crystal  space group  system  experiment  method  remark  result
RbYbSe2 (rubidium ytterbium selenide)  P63/mmc, no. 194  -  -  r2SCAN  -  elastic constant C33 75.97 GPa; elastic constant C44 24.77 GPa; Poisson's ratio (Hill average) 0.242; longitudinal speed of sound in a polycrystal 3.602 km/s; transverse speed of sound in a polycrystal 2.103 km/s; elastic Debye temperature 224.6 K
C6H9N3S2  P21, no. 4  (001) plane strained biaxially by -3%  -  rVV10  -  computed smallest direct gap 1.637 eV
ZnRhCl6 (zinc rhodium chloride)  R-3, no. 148  -  -  PBEsol  -  energy of formation -0.7 eV/atom
TiInBr6 (titanium indium bromide)  R-3, no. 148  -  -  PBEsol  -  density 4.823 g/cm³; mean distance to the nearest neighbour 2.548 Å; lattice constant a 6.556 Å; lattice constant c 17.82 Å; mean distance from the Br site to its 2 nearest neighbours 2.649 Å
CdZn6Se7 (cadmium zinc selenide)  R3m, no. 160  (0001) plane strained biaxially by +1.5%  -  r2SCAN  -  mean electron mass 0.12 m_e
HgAlInSe2Te2  C2  -  -  MACE-MPA-0+D3(BJ) (machine-learned potential)  -  bulk modulus 33 GPa
Al2GeSe  I-42d, no. 122  external pressure of 4 GPa  -  AM05  -  volume 22 Å³/atom
HfVNi4 intermetallic  Pmmn, no. 59  -  -  r2SCAN  -  volume 13 Å³/atom
Li4Cu3 intermetallic  I4/mmm, no. 139  -  -  HSE12s  -  volume 15 Å³/atom
GeSb4S7  P-3m1, no. 164  (0001) plane strained biaxially by +1.5%  -  GLLB-SC  -  computed smallest direct gap 0.854 eV
Cs3SO4H  P-43m, no. 215  at the lattice parameters of Cs3SO4F  -  MN12-SX  -  computed band gap 2.5 eV
Ga2TeS  R3m, no. 160  ε_[1-100] = -2%, uniaxial  -  r2SCAN+D3(BJ)  doubtful  hole mass (harmonic mean over directions) 0.277 m_e
Cd5Hg3S8 (cadmium mercury sulfide)  P3m1, no. 156  P3m1 chemical order, 38% hetero-pairs  -  TPSSh  -  onset of strong absorption (10 per μm) 2.658 eV; reflectance at 589 nm 19.77 %; refractive index at 589 nm 2.550; extinction coefficient at 589 nm 0.334; refractive index at 193 nm 2.263; extinction coefficient at 193 nm 1.145
ScVB2O6  R-3, no. 148  -  -  AK13  -  net moment 0.2 μB/atom
Sr2CN2Cl2  P-3m1, no. 164  -  -  PET-MAD-S 1.6 (machine-learned potential)  without LO-TO splitting  top optical phonon 2071 cm-1
W3Te4 (tungsten telluride)  P63/m, no. 176  -  -  PBEsol  -  density of states within about 0.4 eV of the Fermi level 0.574 states/eV per atom
PtNb2S4Se2  C2/m  -  -  HSE06+D3(BJ)  -  density of states within about 0.2 eV of the Fermi level 0.133 states/eV per atom
TlSbF6  R-3m  started as C2/m  -  PET-MAD-S 1.6 (machine-learned potential)  -  energy of formation -2.5 eV/atom
UAs (uranium arsenide)  P63/mmc, no. 194  wurtzite starting geometry  UAs (Fm-3m): formation enthalpy -1.2142 eV/atom (298 K)  LDA  -  energy of formation 0.1 eV/atom
Hf3TiRh4As4  Pm  -  -  PET-OMat-S (machine-learned potential)  -  shear modulus (Hill average) 70.98 GPa; Young's modulus (Hill average) 188.1 GPa; Poisson's ratio (Hill average) 0.325; longitudinal speed of sound in a polycrystal 4.965 km/s; transverse speed of sound in a polycrystal 2.530 km/s; elastic Debye temperature 333.9 K
C14H14Br2N2OZn  P-1  -  -  r2SCAN+D3(BJ)  doubtful: the cell isn't fully relaxed  mean electron mass 6.21 m_e
Cu3GaTe4 (copper gallium telluride)  I-42m, no. 121  at the lattice parameters of Ag3GaTe4  -  HSE06  -  computed band gap 0.0 eV
Cd2STe  R3m, no. 160  R3m chemical order, 50% hetero-pairs  -  r2SCAN  -  computed band gap 0.5 eV
Co2Pt4Ni3  C2/m  -  -  PET-OMat-S (machine-learned potential)  -  volume 13 Å³/atom
ScBi3Ru2O9  C2/m  at 20 GPa  -  SevenNet-0 (machine-learned potential)  -  volume 12 Å³/atom
La2NiPtO6  C2/m  spins up-up-down  -  r2SCAN  -  largest spin moment on one atom 1.578 μB; energy relative to the parallel start -5.502 meV per Ni atom
C2H2Cl4  P21/c  at 1.5 GPa  -  GW (G₀W₀@r2SCAN)  -  computed band gap 8.2 eV
NbPt3 intermetallic  Pm-3m, no. 221  at the lattice parameters of NbIr3  -  PET-OMat-S (machine-learned potential)  -  shear modulus (Hill average) 94.82 GPa; Young's modulus (Hill average) 257.6 GPa; elastic constant C11 401.2 GPa; elastic constant C12 255.2 GPa; elastic constant C44 112.9 GPa; Poisson's ratio (Hill average) 0.359
NbAuIn intermetallic  P63/mmc, no. 194  -  -  HISS  -  volume 18 Å³/atom
Cu3Ta13 intermetallic  Amm2, no. 38  at the lattice parameters of Cu3Mo13  -  HSE06  -  density of states within about 0.4 eV of the Fermi level 0.612 states/eV per atom
Ge3Si2C  P3m1, no. 156  external pressure of 4 GPa  -  r2SCAN  -  lattice constant a 3.640 Å; lattice constant c 18.30 Å; density 4.524 g/cm³; mean distance to the nearest neighbour 2.165 Å; shortest distance from Si to its first shell of neighbours 1.906 Å; longest distance from Si to its first shell of neighbours 2.383 Å
C6H16ClN  P31c, no. 159  external pressure of 0.5 GPa  C6H16ClN (P31c) at ambient pressure: volume 8.60 Å³/atom (120 K, diffraction)  CHGNet 0.3.0+D3(BJ) (machine-learned potential)  -  volume 8 Å³/atom